Computed values

Task: estimate the r2SCAN meta-GGA result for Pt3Sn2 in Cmcm.
Answer: formation energy per atom -0.50 eV per atom

Q: What does r2SCAN meta-GGA give for orthorhombic Ag2SO4 in Fddd?
A: The volume is 13.7 Å3/atom.
Experiment gives it a volume of 13.40 Å³/atom (diffraction).

Task: estimate the r2SCAN meta-GGA result for hexagonal CaCu₃Al₂ in P6/mmm, No. 191.
Answer: G-modulus 48 GPa and elastic modulus (E) 124 GPa

Q: What does r2SCAN+rVV10 give for tetragonal KLi₂VTe₄ in I-42m, No. 121?
A: The net magnetization is 0.00 μB per atom.

Q: What does r2SCAN+rVV10, against HSE06's band edges give for interstitial H in AlNbS2I5 in C2/m?
A: The H⁺ interstitial formation energy at the top of the valence band (chemical potential from H₂ gas) is 1.09 eV.

Task: estimate the r2SCAN+rVV10 result for monoclinic Cu₂HgSiSe₃S in Cm, No. 8.
Answer: net magnetization 0.00 μB per atom

Task: estimate the r2SCAN meta-GGA result for TiGe3O6 in R3.
Answer: hydrogenic acceptor level depth EA − EV 53.9 meV, hydrogenic acceptor radius 9.4 Å and static relative permittivity εr screening a point charge 14.3

Q: What does r2SCAN meta-GGA give for monoclinic Ag₂Nb₂WO₈F₂ in Pc, No. 7?
A: The volume is 12.6 Å3/atom.

Q: What does r2SCAN meta-GGA give for trigonal Au₂Hf₂Ti₂N₃ in P-3m1, No. 164 (no spin)?
A: The computed band gap is 0.00 eV.

Task: estimate the r2SCAN meta-GGA result for hexagonal close-packed iridium.
Answer: volume 14.3 Å3/atom
In the lab, Ir (Fm-3m) shows a volume of 14.15 Å³/atom (diffraction).

Task: estimate the r2SCAN+rVV10 result for monoclinic La₉C₅₆ in C2/m, No. 12.
Answer: crystal density 4.43 g/cm3, energy relative to the most stable decomposition products 14 meV atom⁻¹, cohesion energy 7.38 eV per atom and total DOS at the Fermi energy 0.22 per eV per atom

Q: What does r2SCAN meta-GGA give for full-Heusler Co₂FeAl?
A: The crystal density is 7.36 g/cm3, the energy relative to the most stable decomposition products is -8 meV atom⁻¹, the cohesion energy is 4.82 eV per atom and the total DOS at the Fermi energy is 0.23 per eV per atom.

Q: What does r2SCAN meta-GGA give for a neutral Cd vacancy defect in monoclinic Cd₂Zn₂PSeSBr in P2₁, No. 4?
A: The vacancy-induced change in total magnetic moment is 0.00 μ_B.

Task: estimate the r2SCAN meta-GGA result for the (110) surface of Lu2AgZn in Fm-3m.
Answer: electron work function 3.72 eV

Q: What does r2SCAN meta-GGA give for MgC7 in Cmmm?
A: The net magnetization is 0.00 μB per atom.

Task: estimate the r2SCAN+rVV10 result for orthorhombic bismuth oxysulphide (Bi₂O₂S) in Pnnm, No. 58.
Answer: net magnetization 0.00 μB per atom